First-principles data

compound & space group & case & method & formation energy [eV/atom] & measured \\
\hline
S & P3221 & - & r2SCAN+D4 & 0.03 & S (β (monoclinic), P21/c): formation enthalpy 0.3 kJ/mol \\
trirutile NiSb2O6 & - & - & r2SCAN+U & -1.62 & - \\
SmCo4B & P6/mmm & - & r2SCAN & -0.17 & - \\
Ba2HfReN5 & P21/c & - & r2SCAN & -1.06 & - \\
Ca3N2 & P-4c2 & - & r2SCAN & -0.57 & Ca3N2 (Ia-3): formation enthalpy -455.6 kJ/mol, or -0.9444 eV/atom \\
Sr2Mn2NCl5 & P-421m & - & r2SCAN+U+rVV10 & -1.99 & - \\
Ni2MoS5 & C2/m & - & r2SCAN+rVV10 & -0.53 & - \\
Sr3SnOS4 & Pca21 & - & r2SCAN & -2.03 & - \\
LiGa6As9 & F-43m & - & r2SCAN & -0.30 & - \\
MoOCl2 & C2/m & - & r2SCAN+rVV10 & -1.57 & formation enthalpy -126 kcal/mol, or -1.37 eV/atom (298 K) \\
NbCu4 & Pmma & - & r2SCAN & 0.00 & - \\
Cd3IrO6 & R-3 & - & r2SCAN & -1.05 & - \\
Na2CdZnBr4 & I-42m & - & r2SCAN & -1.12 & - \\
PdCu2Sb2 & Pmn21 & - & PBEsol & -0.19 & - \\
ordered InTe0.5Se2.5 & P1 & - & r2SCAN+rVV10 & -0.41 & - \\
BaCu4O5 & C2/m & - & r2SCAN & -1.12 & - \\
MgAl2O4 & Pc & - & r2SCAN & -3.14 & MgAl2O4 (cubic, Fd-3m): formation enthalpy -2315 kJ/mol \\
SiAs2S5 & P-1 & - & r2SCAN+rVV10 & -0.38 & - \\
MnFeF6 & P21/c & - & r2SCAN+U & -2.70 & - \\
AgTiNbO5 & P-1 & - & r2SCAN & -2.54 & - \\
CuTiSe2 & Cm & - & r2SCAN & -0.89 & - \\
VAu & I41/amd & - & r2SCAN & -0.08 & - \\
InSn2Bi & Pmmn & - & r2SCAN+rVV10 & 0.02 & - \\
Ni5Fe6SiO16 & P2/m & - & r2SCAN & -1.66 & - \\
Ba2NiAlN3 & P21/c & - & r2SCAN & -0.88 & - \\
Ti2MoAs5 & Cm & - & r2SCAN+rVV10 & -0.63 & - \\
Li5CaF7 & Cmcm & - & r2SCAN & -3.37 & - \\
ScRh3O6 & Pc & - & r2SCAN & -1.61 & - \\
Ag2SeO3 & P21/c & no spin & r2SCAN+rVV10 & -0.57 & Ag2SeO3 (P21/c): formation enthalpy -365 kJ/mol \\
ScMnInBi3 & P4/nmm & - & r2SCAN+rVV10 & -0.17 & - \\
Ta6Mn23 & Fm-3m & - & r2SCAN & 0.04 & - \\
CaLa2Fe3Ru3Ge6 & I-4m2 & - & r2SCAN & -0.52 & - \\